First-principles data

- Cs₂Sb₂Se₃Te [P1]: WC (remark: doubtful: it includes the strain energy of another functional's geometry) formation energy -0.62 eV/atom
- CdMg₇S₆Se₂ [P3m1]: DFT-r2SCAN calculated smallest direct gap 2.930 eV
- SnCd3STe3 [P3m1]: DFT-PBEsol formation energy -0.34 eV/atom
- B₃ReU [P6₃/mmc], +1.2% biaxial strain parallel to (0001): SevenNet-l3i5 (machine-learned potential) lowest optical phonon at the zone centre (negative if imaginary) 95.77 cm⁻¹
- In₄S₂SeTe [P1]: PBEsol0 (remark: doubtful: it includes the strain energy of another functional's geometry) energy relative to the Cm order with 50% unlike pairs -2.583 meV/atom
- AsBi₂Se₂ [C2/m], at 2 gigapascals: HSE06+D3(BJ) calculated smallest direct gap 0.435 eV
- BrCaO₆Rh [P312], +2.4% biaxial strain parallel to (0001): BLYP volume 13.7 Å³/atom
- Cd2MgSSe2 [P-3m1]: DFT-PBEsol calculated smallest direct gap 1.018 eV
- Ge₃SSe₄Sn₂ [R3m], +1.2% biaxial strain parallel to (101̄0): DFT-HSE06 calculated smallest direct gap 0.534 eV, energy relative to the unstrained cell 1.235 meV/atom, mean in-plane stress, positive in tension 0.690 GPa
- Ti3TaZn2C2 [P3m1]: DFT (LDA) calculated band gap 0.00 eV
- B₂NP [Cmm2], ordered Pmm2 structure with 67% unlike-atom pairs: r²SCAN+rVV10 volume 12.9 Å³/atom
- ilmenite-type zinc tin trioxide [R3̄]: SevenNet-0 (machine-learned potential) formation energy -1.55 eV/atom
- SSiU [P4/nmm], +2.4% biaxial strain parallel to (001): HISS net magnetic moment 0.66 μB/atom
- Ca₂NSbZn [P2₁/m]: optB88-vdW volume 22.0 Å³/atom
- Ga₂O₁₁Si₄ [P1̄]: r²SCAN+D3(BJ) volume 13.4 Å³/atom
- Co₇Fe₂ [P3̄1m]: DFT-PBEsol density 9.144 g/cm³, mean distance to the nearest neighbour 2.443 Å, lattice constant a 4.266 Å, lattice constant c 6.039 Å, mean distance from the Co site to its 12 nearest neighbours 2.462 Å
- CoHfInPd [P4/nmm]: BEEF-vdW (remark: doubtful) density of states within about 0.4 eV of the Fermi level 0.570 states/eV per atom, spin polarisation near the Fermi level 4.80 %, largest spin moment on one atom 0.782 μB
- WIrCo2 [Cmcm], +1.6% biaxial strain in the (010) plane: PBEsol+SOC net magnetic moment 0.15 μB/atom
- AlAu₂Pd₃ [Cmmm], -3% biaxial strain parallel to (001): DFT-r2SCAN density of states within about 0.4 eV of the Fermi level 0.302 states/eV per atom, energy relative to the unstrained cell 8.741 meV/atom, mean in-plane stress, positive in tension -3.067 GPa
- TiNiCu4Al2 [Pmmm]: DFT-HSE06 volume 12.9 Å³/atom
- InAl3SbAs3 [P3m1], -2% biaxial strain in the (0001) plane: DFT-HSE06 strain normal to the (0001) plane 0.950 %
- Mg₄SSe₃ [P3m1]: PET-OMat-S (machine-learned potential) formation energy -1.29 eV/atom
- Bi₂Hg₃K₂Rb [P3m1]: DFT-PBEsol density of states within about 0.2 eV of the Fermi level 0.333 states/eV per atom
- CdSnTe₄Zn₂ [C2]: AM05 calculated band gap 0.47 eV
- AsS₃Tl₃ [R3m], +0.8% biaxial strain parallel to (0001): GW (G0W0@PBE) calculated band gap 1.31 eV
- Ge₂Sn₃ [Cm], applied [100]–[010] shear of +2.4%: DFT (LDA) density of states within about 0.2 eV of the Fermi level 0.429 states/eV per atom
- Cd₂GeN₄Si [I4̄2m], -1.5% biaxial strain parallel to (001): mBJ calculated smallest direct gap 1.750 eV
- Fe2ZnSn4 [R-3m]: PET-OMat-S (machine-learned potential) (remark: not the ground state) lowest optical phonon at the zone centre (negative if imaginary) 60.73 cm⁻¹
- MoTaW₂ [Fm3̄m]: HSEsol (remark: doubtful) mean Fermi velocity 9.452 10⁵ m/s
- chromium mononitride [I4/mmm], -1% uniaxial strain parallel to [100]: MACE-MPA-0 (machine-learned potential) energy relative to the unstrained cell 0.101 meV/atom, uniaxial stress, positive in tension -0.402 GPa
- Sr3SnHf2O9 [P4/mmm], at 1.5 GPa: TPSS hole mass (harmonic mean over directions) 1.288 m_e
- pyrite-type platinum dibismuthide: DFT-r2SCAN volume 25.9 Å³/atom; vs observed: volume 25.09 Å³/atom (diffraction)